{"compound": "PdSe (palladium(II) selenide)", "space_group": "P4_2/mmc, tetragonal", "system": "external pressure of 3 GPa", "measured": "PdSe (P42/mbc) at ambient pressure: volume = 19.50 Å³/atom (153 K, diffraction)", "method": "hybrid DFT (HSE06)", "volume [Å³/atom]": 21}
{"compound": "HfNi2Si2", "space_group": "I4/mmm, tetragonal", "system": "+1% strain applied along the [001] axis", "method": "DFT-LDA", "volume [Å³/atom]": 13}
{"compound": "IrPd7", "space_group": "Fm-3m, cubic", "method": "DFT (r2SCAN)", "volume [Å³/atom]": 15}
{"compound": "Ta3W3N4", "space_group": "P4mm", "method": "PET-OMat-S (machine-learned potential)", "volume [Å³/atom]": 12}
{"compound": "CsK2Bi", "space_group": "Immm, orthorhombic", "method": "hybrid DFT (HSE06)", "volume [Å³/atom]": 43}
{"compound": "Ga5AlP5As", "space_group": "P3m1", "method": "DFT (r2SCAN)", "volume [Å³/atom]": 21}
{"compound": "MgS2", "space_group": "Pa-3, cubic", "method": "DFT (r2SCAN)", "volume [Å³/atom]": 19}
{"compound": "Pd3PtAg2S6", "space_group": "P-3m1, trigonal", "system": "external pressure of 4 GPa", "method": "r2SCAN+SOC", "volume [Å³/atom]": 18}
{"compound": "Sb2S3", "space_group": "P21/m", "measured": "Sb2S3 (Pnma): volume = 24.36 Å³/atom (diffraction)", "method": "HISS", "volume [Å³/atom]": 26}
{"compound": "pyrite FeS2", "space_group": "Pa-3", "measured": "volume = 13.24 Å³/atom (diffraction)", "method": "PET-MAD-S 1.6 (machine-learned potential)", "volume [Å³/atom]": 13}
{"compound": "C3S2 (carbon subsulfide)", "space_group": "Cmce, orthorhombic", "system": "external pressure of 1 GPa", "method": "PET-OMAD-S+D3(BJ) (machine-learned potential)", "remark": "doubtful: it relaxed to a cell whose proportions differ from the given one's by over 8%", "volume [Å³/atom]": 17}
{"compound": "TiO", "space_group": "P-62m", "system": "-1.6% biaxial strain in the (10-10) plane", "measured": "unstrained TiO (Fm-3m): volume = 9.11 Å³/atom (diffraction)", "method": "PET-MAD-S 1.6 (machine-learned potential)", "volume [Å³/atom]": 10}